Calculated properties

- Mg3Hg5S8 [R3m]: PBEsol (remark: doubtful: the gap is so narrow that the bands may be inverted) CBM effective mass 0.05 m0
- K6ZnCdH10 [I-42m], +2% biaxial strain in the (001) plane: LDA calculated E_gap 3.3 eV
- MgScSi6 [P4/mmm]: PET-OMat-S (machine-learned potential) Voigt–Reuss–Hill shear modulus 23.10 GPa, Young's modulus E in the Hill approximation 62.98 GPa, c11 111.0 GPa, c12 50.09 GPa, c13 67.04 GPa, c33 101.9 GPa
- HfNiGa [P-62m]: r2SCAN lattice constant a 6.816 Å, lattice constant c 3.375 Å, volumetric mass density 11.26 g/cm3, average nearest-neighbour interatomic distance 2.549 Å, d_min(Ni–first shell) 2.450 Å, maximum first-shell Ni–neighbour separation r_max 2.741 Å
- InGa2BP4 [R3m], fixed InGa2BAs4 cell: r2SCAN average nearest-neighbour interatomic distance 2.325 Å, average P-site bond length (first coordination sphere) 2.404 Å
- LiVIrAl [F-43m]: optB86b-vdW Voigt–Reuss–Hill shear modulus 94.11 GPa, Young's modulus E in the Hill approximation 238.4 GPa, c11 246.9 GPa, c12 132.3 GPa, c44 131.3 GPa, ν_VRH 0.267
- Sn2As2Se5 [P-3m1], 29% unlike-species pairs, P-3m1 ordering: HSE06 calculated E_gap 0.3 eV
- InAl7As7P [Cm]: r2SCAN d_min(P–first shell) 2.386 Å, maximum first-shell P–neighbour separation r_max 2.554 Å
- Ca2MnCl6 [R-3]: HSE06 magnetization M 0.6 μ_B/atom
- CsNbS2 [P-6m2]: PBEsol cell volume per atom 22 Å³/atom
- Cd3Mg2Se4Te [R3m]: HSE06 calculated direct band gap 1.151 eV, reciprocal of the direction-averaged inverse hole effective mass 0.360 m0
- BaZnGa2 [Cmcm]: PBEsol θD^el 220.9 K
- CaZn [Cmcm]: r2SCAN heat of formation -0.2 eV/atom
- NbWZr2S8 [P3m1], at 0.5 GPa: r2SCAN+D3(BJ) cell volume per atom 20 Å³/atom
- LiZrCoPb [F-43m]: PBEsol cell volume per atom 16 Å³/atom
- Bi2S2Te [Immm]: rev-vdW-DF2 θD^el 128.8 K
- SnSi4C5 [R3m]: PBEsol bulk modulus K 198 GPa
- Ba3Zn2Ge2 [Immm]: LDA cell volume per atom 28 Å³/atom
- C14H4S12 [P-1], biaxial ε∥ = -1%, (001) plane: HSE06+D3(BJ) calculated E_gap 2.0 eV
- CsK5Sb2 [P3m1]: SCAN+rVV10 calculated direct band gap 0.723 eV
- C5H6IN3O2 [P212121], pressure: 2 GPa: rVV10 cell volume per atom 11 Å³/atom; vs experimental value: C5H6IN3O2 (P212121) at ambient pressure: volume 12.28 Å³/atom (173 K, diffraction)
- BaRh3Zn2 [P6/mmm], -3.6% (0001) biaxial strain, out-of-plane dimension fixed: HSE06 calculated E_gap 0.0 eV
- Ga7AlTeSe7 [P3m1], ε_[1-100] = +0.5%, uniaxial: HSE06+D3 calculated direct band gap 1.512 eV, strain energy per atom -0.397 meV per atom, uniaxial normal stress (compression negative) 0.400 GPa
- orthorhombic KCNS, ε_[100] = +1%, uniaxial: HSE06@PBE calculated direct band gap 5.250 eV